Simulation summary

We ran r2SCAN+rVV10 on Co₂CeSi₂ (100) (space group I4/mmm) (7.8 Å slab) and found that its vacuum work function is 4.2 eV.

We ran DFT-LDA on a sheet of CrPt3Se8 (space group P2/m) (2 layers) and found that its vacuum work function is 5.5 eV.

When the (11-20) surface of MnNiAl (space group P63/mmc) (4.1 Å film) is calculated with DFT (PBE), the vacuum work function is 4.6 eV.

When NiCoBaAs₂ (100) (space group I4̄m2) (4.0 Å slab) is calculated with DFT (PBEsol), the vacuum work function is 4.2 eV.

When SnCuAg (001) (space group I4/mmm) (19.9 Å slab) is calculated with DFT (r2SCAN), the vacuum work function is 4.6 eV.

When ReTaSi₄ (100) (space group C2/m) (7.9 Å slab) is calculated with vdW-DF2, the vacuum work function is 5.0 eV.

We ran DFT (PBEsol) on a (001)-oriented slab of W₂Ta (~14 Å thick ({110} of the parent cubic lattice), outermost W replaced by Nb) and found that its vacuum work function is 4.7 eV.

When beta′-CdAg (110) (14.1 Å slab) is calculated with DFT (PBEsol), the vacuum work function is 4.4 eV.

When Al₂CuAg (112̄0) (space group R3m) (7.2 Å slab) is calculated with DFT (r2SCAN), the vacuum work function is 4.3 eV.

We ran DFT-LDA on the (100) surface of Cu2TlTe2 (space group I4/mmm) (7.8 Å film) and found that its vacuum work function is 5.1 eV.

We ran DFT (PBEsol) on a neutral vacancy on the niobium sublattice in a sheet of niobium diselenide (supercell of 36 atoms) and found that its vacuum work function is 5.5 eV.

We ran DFT (PBE) on ZnPdSr₂Si₆ (010) (space group Cm) (8.8 Å slab) and found that its vacuum work function is 3.6 eV.

When orthorhombic indium monosulfide (010) (space group Pnnm) (21.4 Å slab) is calculated with DFT-LDA, the vacuum work function is 4.5 eV.

We ran BLYP on a sheet of ZrSeTe (space group P3m1) (4 layers) (remark: doubtful) and found that its vacuum work function is 4.6 eV.

We ran revPBE+D3(BJ) on a two-dimensional structure of Ge₄H (H → Br in the outermost H layer) and found that its vacuum work function is 5.4 eV.

When the (110) surface of CoCu3 (space group P4/mmm) (5.2 Å film) is calculated with DFT (PBEsol), the vacuum work function is 4.7 eV.

We ran r2SCAN+D3(BJ)-ATM on WTiGe₂Si₂ (110) (space group F222) (8.2 Å slab) and found that its vacuum work function is 4.2 eV.

When the (110) surface of HfTiGe2Si2 (space group F222) (8.7 Å film) is calculated with DFT (PBE), the vacuum work function is 4.0 eV.

When GaPtCa (010) (space group Pnma) (6.6 Å slab) is calculated with DFT-LDA, the vacuum work function is 3.2 eV.

When a two-dimensional structure of 2H-tantalum disulfide (4-layer) is calculated with PBE+D3(BJ), the vacuum work function is 5.9 eV. Experimentally, TaS2 (P63/mmc) has a work function of 5.6 eV.

We ran DFT (PBEsol) on a two-dimensional structure of Sn₂VS₂Se₄ (space group C2/m) (2-layer) (remark: doubtful: the cells may differ in a second way, such as a distortion that only some of them made, so their differences needn't come from the stated change) and found that its vacuum work function is 5.6 eV.

When Ru₂GeSi (100) (space group P2₁) (14.4 Å slab) is calculated with DFT (PBE), the vacuum work function is 4.6 eV.

When NiLaSi (110) (space group I4₁md) (5.8 Å slab) is calculated with DFT (PBEsol), the vacuum work function is 3.3 eV.

When the (10-10) surface of FePd (space group P63/mmc) (9.3 Å film) is calculated with DFT (PBEsol), the vacuum work function is 4.9 eV.

We ran DFT-LDA on a chlorine dopant on a tellurium site in a sheet of TiSTe (1/12 substitution) (remark: doubtful) and found that its vacuum work function is 5.3 eV.

When PbCd (112̄0) (space group R3̄m) (11.8 Å slab) is calculated with DFT (PBEsol), the vacuum work function is 3.8 eV.

When L10 PtNi (101) (13.0 Å slab) is calculated with DFT (r2SCAN) (remark: doubtful), the vacuum work function is 5.0 eV.

When SnCu₂Ag (100) (space group Ama2) (8.9 Å slab) is calculated with PBEsol+D3(BJ), the vacuum work function is 4.6 eV.

When WTa (100) (space group C2/m) (6.4 Å slab) is calculated with DFT (r2SCAN), the vacuum work function is 4.0 eV.

We ran DFT (PBE) on C54-titanium disilicide (001) (4.3 Å slab) and found that its vacuum work function is 3.9 eV. When TiSi2 (Fddd) is measured, the work function is 3.95 eV.

We ran DFT-LDA on the (001) surface of rock-salt HfN (space group Fm-3m) (18.0 Å film) and found that its vacuum work function is 2.6 eV. Measurements on HfN (Fm-3m) find a work function of 3.7 eV.

We ran DFT (PBEsol) on the (001) surface of RuO2 (space group P42/mnm) (4.6 Å film) and found that its vacuum work function is 4.5 eV. Measurements on RuO2 (P42/mnm) find a work function of 4.9 eV.